C40 NbSi2 (P6422): calculated and measured properties

Debye temperature
- calculated, PET-OMat-S (machine-learned potential): 629.1 K
- calculated, PET-OMAD-S (machine-learned potential): 615.4 K
- calculated, r²SCAN: 695 K
- calculated, GGA-PBEsol: 688.8 K
- experiment: 688 K (from elastic constants, resonant ultrasound)
- experiment: 579 K (calorimetric, low-temperature specific heat)

C11
- calculated, GGA-PBE: 348 GPa
- calculated, r²SCAN: 367 GPa
- calculated, PET-OMAD-S (machine-learned potential): 308.3 GPa
- calculated, PET-OMat-S (machine-learned potential): 321.3 GPa
- calculated, GGA-PBEsol: 373.7 GPa
- experiment: 380.2 GPa (single crystal, resonant ultrasound spectroscopy)

Young's modulus
- calculated, PET-OMat-S (machine-learned potential): 297.2 GPa
- calculated, PET-OMAD-S (machine-learned potential): 286 GPa
- calculated, GGA-PBEsol: 354.4 GPa
- calculated, GGA-PBE: 333 GPa
- calculated, r²SCAN: 357.5 GPa
- experiment: 362.8 GPa (single crystal, resonant ultrasound spectroscopy)
- experiment: 362 GPa